Pt₃Mg in Pm3̄m by r2SCAN => formation energy per atom -0.62 eV atom⁻¹ [measured: formation enthalpy = -178 kJ/mol (at 298 K, by solution calorimetry)]
breithauptite (NiSb) in P63/mmc by PET-OMat-S (machine-learned potential) (remark: without LO-TO splitting) => highest phonon wavenumber at q = 0 (without LO–TO splitting) 256 1/cm
TaRhPtPd in I4̄m2 by r2SCAN => 300 K lattice-scattering resistivity in the basal plane 16.74 μΩ-cm, ρ_ph(300 K) along c 13.43 μΩ-cm, λ_ep 0.299, conduction-electron mean free path at room temperature 8.584 nm
Sc₂Zr₂CoNiZn₂ in I4mm, under an applied pressure of 4 GPa by PBEsol => lowest zone-center optical phonon frequency (negative if imaginary) 88.81 1/cm